DFT results

[PBE0@PBE] beta-germanium nitride: theoretical band gap = 4.60 eV
[SevenNet-l3i5 (machine-learned potential)] ordered Ta0.5Nb0.5Cr2 in F-43m, -1% equibiaxial strain in (001): volume per atom = 13.9 Å3/atom
[DFT (PBEsol)] Co3Pd4Ni3 in Cm, -2.4% uniaxial strain along [100], other dimensions held: average distance from each atom to its closest neighbor = 2.463 angstrom, distance from nickel to the closest atom in its first coordination shell = 2.388 angstrom, maximum distance from Ni to its first-shell neighbors = 2.748 angstrom
[PBE0] rutile germanium dioxide in P42/mnm: theoretical min. direct gap = 4.335 eV [experimental value: band gap 4.68 eV (rutile, 10 K, optical absorption)]
[PET-OMat-S (machine-learned potential)] HgS in P63mc: heat of formation = -0.12 eV atom⁻¹ [experimental value: HgS (cinnabar, P3121): formation enthalpy -13.9 kcal/mol (298 K)]
[DFT (PBE)] LaY3O6 in R3, +2.4% (0001) biaxial strain, out-of-plane dimension fixed (remark: doubtful): mh* (harmonic average over directions) = 2.506 m_0
[MACE-MPA-0 (machine-learned potential)] BaSrPb2O6 in Fm-3m: bulk modulus = 104 GPa
[DFT-LDA] A15 V3Ge in Pm-3n, -3% equibiaxial strain in (001): volume per atom = 12.3 Å3/atom [experimental value: unstrained V3Ge (Pm-3n): volume 13.55 Å³/atom (diffraction)]
[DFT-LDA] marcasite FeTe2 in Pnnm (remark: doubtful: the gap is so narrow that the bands may be crossed or inverted): theoretical min. direct gap = 0.570 eV
[SCAN] Ti2CN in Cm: average DOS within approximately ±0.4 eV of the Fermi level = 0.296 states/eV per atom
[r2SCAN meta-GGA] delafossite copper indium oxide, -3% strain applied along the [0001] axis: lowest Γ-point phonon frequency excluding acoustic modes (imaginary reported as negative) = 119.5 cm-1
[HSE06@PBE] ordered Al0.5In0.5N in P3m1: theoretical min. direct gap = 2.116 eV [experimental value: Al0.5In0.5N (alloy, wurtzite, P63mc): optical gap 2.56 eV (film, sputtered on sapphire, degenerate n-type 10^20-10^21 cm-3, Burstein-Moss shifted)]
[GLLB-SC] B5AlN6 in R3, -1% strain applied along the [0001] axis: theoretical band gap = 7.97 eV
[PW91] ordered Na0.75Li0.25I in P-43m (remark: without LO-TO splitting): maximum zone-center phonon frequency (no LO-TO splitting) = 248 cm-1
[optB88-vdW] Cd4SSe2Te in Pmm2, +2% strain applied along the [010] axis: E(ε) − E(0) = 1.419 meV atom⁻¹, uniaxial stress (tension positive) = 0.748 GPa
[DFT (PBEsol)] Co3Pd in C2/m: distance from cobalt to the closest atom in its first coordination shell = 2.396 angstrom, maximum distance from Co to its first-shell neighbors = 2.707 angstrom